1. antifluorite Na2Se (space group Fm-3m), -0.5% biaxial strain in the (111) plane: DFT (PBEsol) (remark: without LO-TO splitting) highest optical phonon frequency at Γ 178 cm^-1
2. zinc-blende CdTe (space group F4̄3m, no. 216): DFT-LDA (remark: without LO-TO splitting) highest optical phonon frequency at Γ 148 cm^-1; vs experiment: highest zone-centre phonon 141 cm⁻¹ (Raman scattering)
3. CaCrS₄ (space group I4₁/amd, no. 141): PET-OMAD-S (machine-learned potential) (remark: without LO-TO splitting) highest optical phonon frequency at Γ 538 cm^-1
4. TiWMoAl (space group F4̄3m, no. 216): EAM (force field) (remark: without LO-TO splitting) highest optical phonon frequency at Γ 282 cm^-1
5. cubic BaF2 (space group Fm-3m): DFT (PBEsol) (remark: without LO-TO splitting) highest optical phonon frequency at Γ 248 cm^-1; vs experiment: highest zone-centre phonon 240.9 cm⁻¹ (fluorite, single crystal, 300 K, Raman spectroscopy)
6. NiCu₂Al (space group F4̄3m, no. 216): MACE-MPA-0 (machine-learned potential) (remark: without LO-TO splitting) highest optical phonon frequency at Γ 292 cm^-1
7. SrSn (space group Cmcm, no. 63): DFT (PBEsol) (remark: without LO-TO splitting) highest optical phonon frequency at Γ 151 cm^-1
8. Ba₂CuO₂Cl (space group R3̄m, no. 166), uniaxial [0001] strain of +1%: PET-MAD-S 1.6 (machine-learned potential) (remark: without LO-TO splitting) highest optical phonon frequency at Γ 648 cm^-1